Simulation summary

Formula; Space group; Case; Theory; Remark; Result; experiment
NiMnFeS4 (101); Imma, No. 74; -; r2SCAN meta-GGA; -; workfunction 5.97 eV; -
V5C2 (152); C2/m, No. 12; -; r2SCAN meta-GGA; -; specific surface energy 3.09 J/m2; -
CaZn2Sb2 (10-13); P-3m1, No. 164; -; r2SCAN meta-GGA; -; specific surface energy 0.48 J/m2; -
CeFe3(BO3)4; R32, No. 155; -; r²SCAN+U; -; bulk modulus K 176 GPa; -
pyrochlore samarium dititanate; -; -; r2SCAN meta-GGA; -; formation energy -3.61 eV atom⁻¹; -
scandium monosilicide (ScSi); Pnma, No. 62; (210) face; r2SCAN meta-GGA; -; specific surface energy 1.28 J/m2; -
Ba2Ir3O8; R-3m, No. 166; -; r2SCAN meta-GGA; -; bulk modulus K 123 GPa; -
BaAs2; Pc; -; r²SCAN+rVV10; -; "κL along the highest-κ direction at room temperature (r2SCAN, BTE) 0.74 W/(m·K); ΔκL/κL from natural to isotopically pure composition (r2SCAN+vdW, 300 K) 0.04 %"; -
MgNi2O3(O2); Cmcm, No. 63; -; r2SCAN meta-GGA; -; V/N 12.7 A^3/atom; -
β-GaS; P63/mmc; -; r²SCAN+rVV10; without LO-TO splitting; highest optical phonon frequency at Γ 366 cm^-1; highest zone-centre phonon = 360.6 cm⁻¹ (β, single crystal, 298 K, A1g, highest Raman-active mode, Raman scattering)
zinc orthosilicate (Zn2SiO4); I-42d, No. 122; -; r2SCAN meta-GGA; -; "lattice contribution to the thermal conductivity along a at room temperature (Boltzmann transport, r2SCAN functional) 10.36 W/(m·K); BTE-calculated b-direction phonon thermal conductivity κph at room temperature in r2SCAN 10.36 W/(m·K); κph ∥ c (300 K, BTE, r2SCAN) 11.18 W/(m·K); phonon mean free path at which the normalized cumulative κL reaches 0.5 (BTE with r2SCAN, T = 300 K) 80.3 nm; average lattice thermal conductivity κL at room temperature without isotope scattering (Boltzmann transport equation, r2SCAN) 10.89 W/(m·K); Γ_4ph/Γ_total of heat-carrying phonons at room temperature (r2SCAN, BTE) 6.3 %"; -
Sc7Ge2Te2; Imm2, No. 44; -; r²SCAN, with independent particles; -; "365 nm k value of the film 1.86; refractive index n of the film at 365 nm 2.40"; -
CdTeI; C2/m, No. 12; carriers: holes, per-atom: 0.05; r2SCAN meta-GGA; -; "r2SCAN Tc for p-type doping of 0.05 holes per atom 0.0 K; Tc (anisotropic, r2SCAN, 0.05 holes/atom) 0.0 K; r2SCAN electron-phonon coupling constant λ at a doping of 0.05 holes per atom 0.23; r2SCAN ωln for hole doping of 0.05 per atom 3.3 meV"; -
Sc2PdAl; Fm-3m, No. 225; -; r²SCAN, from the Fermi surface; -; ⟨ωp⟩ 5.01 eV; -
Aurivillius-phase barium bismuth tantalate; I4/mmm, No. 139; -; HSE06 hybrid DFT; -; "calculated minimum vertical gap between the valence and conduction bands 3.77 eV; theoretical density 9.20 g/cc"; -
AgCd2InS4; Cm; -; r2SCAN meta-GGA; -; formation energy -0.67 eV atom⁻¹; -
NdZnGa3; I4mm; -; isotropic Eliashberg theory in r²SCAN; -; r2SCAN-based isotropic Migdal–Eliashberg critical temperature corrected for spin-orbit interaction where applicable 0.0 K; -
Mg2HgS3; Fdd2; -; r2SCAN meta-GGA; -; ε∞ 4.86; -
zinc aluminate (ZnAl2O4); R-3, No. 148; -; r²SCAN0; -; "ε∞ 2.63; frequency of the lowest-lying optic mode at the zone centre 96 cm^-1; highest zone-centre vibrational frequency including the LO shift 951 cm^-1"; -
Nb3Ge2; P4/mbm, No. 127; -; r²SCAN+rVV10; -; "shear modulus 99 GPa; Young modulus 254 GPa"; -
dinickel orthosilicate olivine; -; -; r²SCAN+U; -; "theoretical density 4.89 g/cc; energy above the convex hull of competing phases -8 meV per atom"; density = 4.921 g/cm³ (olivine, X-ray cell)
rosiaite-type strontium metaantimonate; -; -; HSE06 hybrid DFT; -; "calculated minimum vertical gap between the valence and conduction bands 5.13 eV; bandgap calculated with spin–orbit coupling (SOC) 4.90 eV; theoretical density 5.43 g/cc; energy above the convex hull of competing phases -127 meV per atom"; band gap = 5.0 eV (powder, optical)
AlB2-type scandium diboride; P6/mmm, No. 191; spin-orbit: if heavy; r2SCAN meta-GGA; -; electrical resistivity of a square nanowire 8 nm wide at room temperature (r2SCAN, with any SOC correction) 20.0 micro-ohm cm; -
Sc6MgIr5 (100); Immm, No. 71; -; r2SCAN meta-GGA; -; workfunction 3.94 eV; -